Within DFT-PBEsol, trigonal Au2Li in P-3m1, #164 (biaxially strained by +3.6% in the (0001) plane) (remark: without LO-TO splitting) is found to have a top zone-centre optical mode of 398 cm^-1.
cubic CsO4Cl (uniaxial strain ∥ [110]: -0.5%) was studied in DFT-PBE, where its effective mass of electrons equals 0.57 m_0.
Within DFT-PBE, orthorhombic calcium carbonate in Pnma, #62 is found to have an effective mass of electrons of 1.40 m_0.
trigonal AlGaIn2Sb4 in P3m1, #156 was studied in PET-MAD-S 1.6 (machine-learned potential), where its formation energy equals -0.21 eV per atom.
LiMgPdHg in F-43m was studied in DFT-r2SCAN, where its atomic volume equals 17.0 Å3/atom.
rock-salt germanium selenide in Fm-3m, #225 (at 2 gigapascals) was studied in DFT-PBE, where its computed E_gap equals 0.00 eV. In experiments on GeSe (orthorhombic, Pnma) at ambient pressure, the band gap is 1.16 eV.
alpha-tellurium dioxide (uniaxial strain ∥ [110]: -3.6%) was studied in DFT-PBEsol (remark: doubtful), where its mean distance to the closest neighbouring atom equals 1.922 angstrom and its smallest first-neighbour distance of oxygen equals 1.921 angstrom.
rhombohedral NiPt in R-3m, #166 was studied in DFT (LDA), where its D(E) averaged from about 0.2 eV below to about 0.2 eV above EF equals 1.586 states/eV per atom, its average vF equals 3.248 10⁵ m/s, its electron spin polarization in an energy window around EF equals -53.50 % and its maximum local spin moment equals 0.694 μB. Measurements on Ni0.5Pt0.5 (alloy, Fm-3m) find an ordered moment of 0.28 μB (for Ni, magnetic diffuse neutron scattering).
Within DFT-PBEsol, löllingite (iron diarsenide) is found to have a volumetric mass density of 7.743 g/cm³, a mean distance to the closest neighbouring atom of 2.328 angstrom, a lattice constant a of 5.251 angstrom, a cell length b of 5.912 angstrom, a c of 2.841 angstrom and a mean bond length between the Fe site and its 6 nearest neighbours of 2.345 angstrom. Experimentally, FeAs2 (Pnnm) has a density of 7.477 g/cm³ (orthorhombic, 300 K) and a = 5.301, b = 5.986, c = 2.882 Å (diffraction, on the paper's own axes).
Within DFT-PBE, orthorhombic titanium monosilicide in Cmmm, #65 is found to have an atomic volume of 14.7 Å3/atom.
orthorhombic GaInN2 in Pmc21, #26 (under uniaxial strain of +1.5% in the [010] direction, other dimensions fixed) was studied in GFN1-xTB (tight binding) (remark: without LO-TO splitting), where its top zone-centre optical mode equals 449 cm^-1.
Within DFT-PBE, orthorhombic FeCuBaAs2 in F222, #22 is found to have a formation energy of -0.55 eV per atom.
Within DFT-PBE, tetragonal Ag2RhRu in P4/mmm, #123 is found to have an atomic volume of 15.9 Å3/atom.
tetragonal WNbCa2O6 in P4/m, #83 (at 8 gigapascals) was studied in DFT-r2SCAN, where its lattice constant a equals 5.427 angstrom, its c equals 3.977 angstrom, its volumetric mass density equals 6.420 g/cm³, its mean distance to the closest neighbouring atom equals 2.073 angstrom and its mean bond length between the Ca site and its 12 nearest neighbours equals 2.763 angstrom.
rhombohedral MoCrN2 in R-3m, #166 was studied in DFT-PBEsol (remark: not the ground state), where its lattice constant a equals 2.926 angstrom, its c equals 14.96 angstrom, its volumetric mass density equals 7.902 g/cm³ and its mean distance to the closest neighbouring atom equals 2.070 angstrom.
Within SevenNet-0 (machine-learned potential), rhombohedral AlScGaInS6 in R3, #146 is found to have a lowest zone-center optical phonon frequency (negative if imaginary) of 61.27 cm^-1.